{"compound": "hexagonal Cu5Gd", "system": "-1% strain applied along the [11-20] axis", "method": "SevenNet-0 (machine-learned potential)", "volume [A^3/atom]": 15.1, "measured": "unstrained Cu5Gd (P6/mmm): volume 14.96 Å³/atom (diffraction)"}
{"compound": "fcc Ir", "method": "DFT-PBEsol", "volume [A^3/atom]": 14.0, "measured": "volume 14.15 Å³/atom (diffraction)"}